First-principles data

Al₃Co₂Ni (C2/m, #12), under biaxial strain of -4.5% in the (001) plane by DFT (PBEsol) → mean density of states in a window of roughly ±0.2 eV centred on EF 0.462 states/eV per atom, strain energy per atom 44.64 meV/atom, mean biaxial stress (tension positive) -13.90 GPa
antiperovskite Ba₃OSn (Pm3̄m, #221) by r2SCAN meta-GGA → V/N 33 Å^3/atom [experiment: volume 32.34 Å³/atom (diffraction)]